## CdCoRuV (P4mm, #99)
GGA-PBEsol results
formation energy from the elements: -0.04 eV per atom

## CuS (F-43m, #216)
HSE results
theoretical energy band gap: 0.00 eV

## C4H5NO4S (P-1, #2)
r2SCAN+D3(BJ) results
electron effective mass m*: 2.75 m₀

## tetragonal beta-Bi2O3, ε_biax = +1% in the (001) plane
GGA-PBEsol results
atomic volume: 17.0 Å^3/atom
measured: unstrained Bi2O3 (P-421c): volume 16.91 Å³/atom (diffraction)